DFT results

ordered Si₀.₅Ge₀.₅ (Cc, #9), under biaxial strain of -2% in the (010) plane by optB88-vdW => calculated smallest direct gap 0.355 eV
wurtzite boron monoarsenide (P6₃mc, #186), +2% equibiaxial strain in (0001), other strain components zero by TASK => calculated smallest direct gap 2.068 eV [measured: unstrained BAs (zinc blende, F-43m): smallest direct gap = 4.12 eV (300 K, spectroscopic ellipsometry)]
h-scandium(III) nitride by DFT-LDA => calculated smallest direct gap 1.018 eV [measured: ScN (rock-salt, Fm-3m): smallest direct gap = 2.1 eV]
ordered Mg₀.₂Zn₀.₈O (Imm2, #44), +2.4% [010] uniaxial strain by HSE06@PBE => calculated smallest direct gap 2.858 eV [measured: Mg0.2Zn0.8O (alloy, Fm-3m): smallest direct gap = 4.73 eV (film, abstract says band gap)]
SnGe2SiO8 (Cmmm), -1% uniaxial strain along [100] by HSE06@PBE => calculated smallest direct gap 3.726 eV
K2TaNbO6 (Fm-3m) by HSE06 hybrid DFT => calculated smallest direct gap 3.170 eV
barium calcium tungsten oxide (I4/m, #87) by DFT (PBE) => calculated smallest direct gap 3.014 eV [measured: band gap = 3.6 eV (powder, diffuse reflectance)]
rock-salt LiCl (Fm-3m), +1.6% uniaxial strain along [001], other dimensions held by rSCAN => calculated smallest direct gap 7.187 eV [measured: unstrained LiCl (NaCl structure, Fm-3m): band gap = 9.4 eV]
ordered Ge₂.₅Si₀.₅N₄ (R3̄m, #166), under biaxial strain of -0.8% in the (0001) plane by PBE0@PBE => calculated smallest direct gap 4.130 eV
potassium hexabromoselenate(IV) (Fm3̄m, #225), uniaxial [111] strain of +2%, laterally clamped by HSE06@PBE => calculated smallest direct gap 2.762 eV
cubic yttrium sesquioxide (Ia3̄, #206), +2.4% equibiaxial strain in (001), other strain components zero by DFT (PBEsol) => calculated smallest direct gap 3.899 eV [measured: unstrained Y2O3 (Ia-3): band gap = 5.7 eV]
Au₂CsGe₈Rb₅ (Pmm2, #25), under biaxial strain of -2.4% in the (001) plane by rev-vdW-DF2 => calculated smallest direct gap 0.917 eV